{"formula": "HgGeSeTe", "sg": "P4/mmm", "case": "using the HgSnSeTe cell parameters", "xc": "DFT (LDA)", "average DOS within approximately ±0.2 eV of the Fermi level [states/eV per atom]": 0.322, "average vF [10⁵ m/s]": 6.004}
{"formula": "Y₂In₃AlN₆", "sg": "Cm", "case": "using the Y₂Sc₃AlN₆ cell parameters", "xc": "DFT (PBEsol)", "calculated energy band gap [eV]": 0.7}
{"formula": "CsGeI3", "sg": "P21/m", "xc": "HSE06@PBE", "calculated minimum direct band gap [eV]": 3.369, "expt.": "CsGeI3 (R3m): band gap = 1.6 eV"}
{"formula": "wurtzite BeS", "sg": "P63mc", "xc": "DFT (PBE)", "formation energy [eV per atom]": -1.1, "expt.": "BeS (F-43m): formation enthalpy = -55.8 kcal/mol (298 K)"}
{"formula": "BaPd₂P₂", "sg": "P4/mmm", "xc": "PET-OMat-S (machine-learned potential)", "lowest optical phonon frequency at Γ (imaginary shown as negative) [cm-1]": 78.63}
{"formula": "B₂TaNbO₈", "sg": "I4̄m2", "case": "uniaxially strained by -1% along [110]", "xc": "DFT (PBEsol)", "calculated minimum direct band gap [eV]": 3.199}
{"formula": "rutile vanadium(IV) oxide", "sg": "P4₂/mnm", "case": "uniaxially strained by +2% along [100]", "xc": "revTPSS", "calculated energy band gap [eV]": 0.0, "expt.": "unstrained VO2 (monoclinic): band gap = 0.6 eV (semiconducting phase, approximate value)"}
{"formula": "AgTe3", "sg": "Im-3m", "case": "-0.75% uniaxial strain along [111]", "xc": "DFT (PBE)", "calculated energy band gap [eV]": 0.0, "expt.": "unstrained AgTe3 (phase not stated): band gap = 0 eV (a metal, no gap)"}
{"formula": "WFe₂Al", "sg": "Fm3̄m", "xc": "DFT (PBE)", "remark": "not the ground state", "average DOS within approximately ±0.2 eV of the Fermi level [states/eV per atom]": 0.811, "average vF [10⁵ m/s]": 1.855, "degree of spin polarisation around EF [%]": 89.80, "VRH shear modulus G [GPa]": 60.86, "E_Hill [GPa]": 168.4, "C11 [GPa]": 262.9}
{"formula": "TaHfCN", "sg": "R3m", "xc": "DFT (PBEsol)", "crystallographic density Dx [g cm⁻³]": 14.26, "nearest-neighbor distance averaged over all atoms [Å]": 2.219, "lattice parameter a [Å]": 3.163, "⟨d⟩ from the Hf site to its 6 NNs [Å]": 2.257}
{"formula": "strontium tin oxide", "sg": "Imma", "case": "-3% (001) biaxial strain", "xc": "DFT (PBEsol)", "volume [A^3/atom]": 13, "expt.": "unstrained SrSnO3 (Pnma): volume = 13.07 Å³/atom (diffraction)"}
{"formula": "alpha-NaS", "sg": "P-62m", "xc": "DFT (LDA)", "me* [m_e]": 0.37}